Within r2SCAN, cubic ZrO2 in Fm-3m is found to have a magnetic moment of 0.00 μB per atom.

Within r2SCAN, Na2NiSe2 in Cmc21 is found to have an electronic contribution to the dielectric constant of 7.22, a lowest optical phonon frequency at Γ of 27 cm-1 and a wavenumber of the highest vibrational mode at the Brillouin zone center with TO–LO splitting of 292 cm-1.

Within r2SCAN+rVV10, NiBi6Br in Cm (metal: Li) is found to have a reductive stability limit versus lithium metal of 2.39 V and a Li capacity of the first reduction step of 19 mAh/g.

SrBe2N2 in I4/mcm was studied in r2SCAN+rVV10, where its hole effective mass in the heaviest direction equals 13.04 m_e, its vertical energy spacing from the valence band edge to the next band below equals 0.48 eV, its smallest splitting between the lowest and next conduction bands near the conduction band minimum equals 1.14 eV, its closest approach in energy of the top valence band to the next lower band around the VBM equals 0.08 eV, its absolute CBM offset between spin channels equals 0.00 eV and its magnitude of the exchange splitting of the valence band edge equals 0.00 eV.

MgAgAlSb2 in P3m1 was studied in r2SCAN, where its density equals 5.42 g/cm³, its cohesion energy equals 2.78 eV/atom and its density of states at the Fermi energy equals 0.197 per eV per atom.

Within r2SCAN, NaGaS2 in Pna21 is found to have an electronic contribution to the dielectric constant of 4.23, a lowest optical phonon frequency of 66 cm-1, a wavenumber of the highest vibrational mode at the Brillouin zone center with TO–LO splitting of 415 cm-1 and a frequency ω for in-phase motion of sodium and its periodic copies of 165 cm-1.

Measurements on PNF2 (monoclinic, P21/c) find a density of 2.22 g/cm³ (single crystal, directly measured, not X-ray). PNF2 in Cmc21 was studied in r2SCAN+D4, where its density equals 2.56 g/cm³ and its energy relative to the most stable decomposition products equals -81 meV atom⁻¹.

Experiment gives Ag3BiO3 (I41) a volume of 15.83 Å³/atom (diffraction). Ag3BiO3 in I41 was studied in r2SCAN, where its mean atomic volume equals 16.0 Å³ per atom.

Nb3Re in P4/mmm was studied in PBEsol, where its E_f equals -0.18 eV/atom.

Ge2SiO6 in P312 was studied in r2SCAN+rVV10, where its magnetic moment equals 0.00 μB per atom.

Ra2LuSbO6 in Fm-3m was studied in r2SCAN, where its E_f equals -2.87 eV/atom.

Within r2SCAN+rVV10, Li3Ca2MgAs3 in R3m (remark: without LO-TO splitting) is found to have a highest-frequency Γ mode without LO–TO splitting of 452 cm-1.